Computed values

compound, space group, method, remark, result, experiment
orthorhombic CuNiS2, Cmc2_1, r2SCAN+rVV10, -, largest atomic moment 0.42 μB; magnetisation 0.00 T; size of the spin polarisation at Fermi level 0.00 %; lead of parallel spins over the best other order -10 meV per magnetic atom, -
cubic Fe3Ge, Pm-3m, r2SCAN+rVV10, -, largest atomic moment 2.71 μB; magnetisation 1.86 T; size of the spin polarisation at Fermi level 19 %; lead of parallel spins over the best other order 158 meV per magnetic atom, "ordered moment = 2.2 μB (for Fe, magnetization and Mossbauer spectroscopy), saturation moment per atom = 1.65 μB (cubic)"
tetragonal Sc2Co, I4/mcm, r2SCAN, -, largest atomic moment 0.87 μB; magnetisation 0.00 T; size of the spin polarisation at Fermi level 0.00 %, -
tetragonal CaNb2Tc3, P4/mmm, r2SCAN, the magnetic order is undecided, largest atomic moment 0.36 μB; magnetisation 0.10 T; size of the spin polarisation at Fermi level 10 %; lead of parallel spins over the best other order 1 meV per magnetic atom, -
tetragonal Ba4SnSb, I4_1/amd, r2SCAN+rVV10, -, largest atomic moment 0.05 μB; magnetisation 0.04 T; size of the spin polarisation at Fermi level 45 %, -
manganosite (MnO), -, r2SCAN+U, -, largest atomic moment 4.25 μB; magnetisation 0.00 T; lead of parallel spins over the best other order -71 meV per magnetic atom, ordered moment = 4.58 μB (for Mn)
hexagonal Nb4Ni3, P6/mmm, r2SCAN, the magnetic order is undecided, largest atomic moment 0.19 μB; magnetisation 0.00 T; size of the spin polarisation at Fermi level 0.00 %; lead of parallel spins over the best other order -3 meV per magnetic atom, -
In3VO6, Ia-3, r2SCAN+U, -, largest atomic moment 1.59 μB; magnetisation 0.00 T; lead of parallel spins over the best other order -2 meV per magnetic atom, -
tetragonal Sc3Si2, P4/mbm, r2SCAN, the magnetic order is undecided, largest atomic moment 0.14 μB; magnetisation 0.07 T; size of the spin polarisation at Fermi level 9 %; lead of parallel spins over the best other order 2 meV per magnetic atom, -
Co5O8, F-43m, r2SCAN, -, largest atomic moment 2.64 μB; magnetisation 0.46 T; size of the spin polarisation at Fermi level 100 %; lead of parallel spins over the best other order 54 meV per magnetic atom, -
cubic MnNi6Ge, Fm-3m, r2SCAN, -, largest atomic moment 3.55 μB; magnetisation 0.84 T; size of the spin polarisation at Fermi level 23 %; lead of parallel spins over the best other order 38 meV per magnetic atom, -
orthorhombic MnFe6Ga6, Immm, r2SCAN, -, largest atomic moment 3.86 μB; magnetisation 1.11 T; size of the spin polarisation at Fermi level 37 %; lead of parallel spins over the best other order 54 meV per magnetic atom, -